formula; space group; functional; remark; ΔHf [eV/atom]; measured
CsYHgSe₃; Cmcm, orthorhombic; PBE+D3; -; -1.26; -
matlockite-type SrClF; P4/nmm, tetragonal; rev-vdW-DF2; -; -3.47; -
Ba₆SbB₃S₁₂; P2₁/c, monoclinic; rev-vdW-DF2; -; -1.52; -
KIn(TeO3)2; Pnma; GGA-PBE; -; -1.32; -
AsI₃; R3̄, rhombohedral; RPBE; it relaxed far from the starting structure; -0.23; formation enthalpy = -58.2 kJ/mol, or -0.151 eV/atom (D0_5, trigonal, 298 K)
matlockite-type PbBrF; -; RPBE; it relaxed far from the starting structure; -1.62; -
Cu₃SbSe₃; Pnma, orthorhombic; PBE0; -; -0.28; formation enthalpy = -164 kJ/mol (powder, 298 K, EMF)
antifluorite Be₂C; -; HSE; -; -0.29; formation enthalpy = -117.15 kJ/mol (298.15 K)
pyrite-type MnSe₂; Pa3̄, cubic; revTPSS; -; -0.34; formation enthalpy = -40 kcal/mol
Nowotny–Juza LiZnN; -; GGA-PBEsol; -; -0.34; formation enthalpy = -137 kJ/mol (powder, high-temperature oxide melt drop solution calorimetry)
Tl₂SnS₃; C2/m, monoclinic; revPBE+D3; D3 may have made this false; -0.47; -
RbC₈; Fddd, orthorhombic; vdW-DF-cx; -; -0.05; formation enthalpy = -48.5 kJ/mol (from graphite and excess metal)
zinc-blende AlN; -; GGA-PBEsol; -; -1.45; AlN (wurtzite, P63mc): formation enthalpy = -318.4 kJ/mol (300 K)
andradite (Ca₃Fe₂Si₃O₁₂); -; BLYP; -; -2.65; formation enthalpy = -5763.3 kJ/mol (andradite, 298 K, calorimetry and phase equilibria)
matlockite-type BiOBr; -; optB88-vdW; -; -1.26; formation enthalpy = -297 kJ/mol
Sr(N₃)₂; Fddd, orthorhombic; BLYP; -; -0.08; formation enthalpy = 1.7 kcal/mol
YGa2; P6/mmm; BLYP; -; -0.58; formation enthalpy = -204.3 kJ/mol (powder, high-temperature direct synthesis calorimetry)
spinel Yb₂CdS₄; -; RPBE; -; -1.29; -
PbVO₃Cl; Pnma, orthorhombic; revTPSS; -; -1.86; -
LiCu3TiS4; P-43m; HSEsol; -; -1.00; -
tephroite (Mn₂SiO₄); -; vdW-DF2; -; -2.21; formation enthalpy = -1730.5 kJ/mol (298 K)
B2 ScPt; Pm3̄m, cubic; MACE-MPA-0 (a learned potential that was trained on PBE), at its own relaxed structure and not DFT's; -; -1.23; formation enthalpy = -209.6 kJ/mol
spinel-type K₂Zn(CN)₄; -; GGA-PBE; -; -0.14; formation enthalpy = -100 kJ/mol (298 K)
Tl₂Ba₂CaCu₂O₈; I4/mmm, tetragonal; r²SCANh; -; -1.70; -
Hg₇InS₆Cl₅; P1̄, triclinic; BEEF-vdW; -; -0.43; -
ferruccite (NaBF4); Cmcm; GGA-PBEsol; -; -2.97; formation enthalpy = -1844.7 kJ/mol (298 K)
IrGe; Pnma, orthorhombic; revTPSS; -; -0.33; formation enthalpy = -66.21 kJ/mol (direct synthesis calorimetry)
Tl₂Hg₃S₄; C2/c, monoclinic; optB86b-vdW; -; -0.24; -
ZrSnS₃; Pnma, orthorhombic; r²SCAN0; -; -1.34; -
C15 HfCo₂; Fd3̄m, cubic; r²SCAN+rVV10, corrected for spin-orbit coupling; -; -0.29; formation enthalpy = -118 kJ/mol (by direct synthesis calorimetry)
calcite-type VBO₃; -; GGA-PBE; -; -2.30; -
hexagonal NbB₂; -; r²SCAN+rVV10; -; -0.77; formation enthalpy = -251.2 kJ/mol (298 K)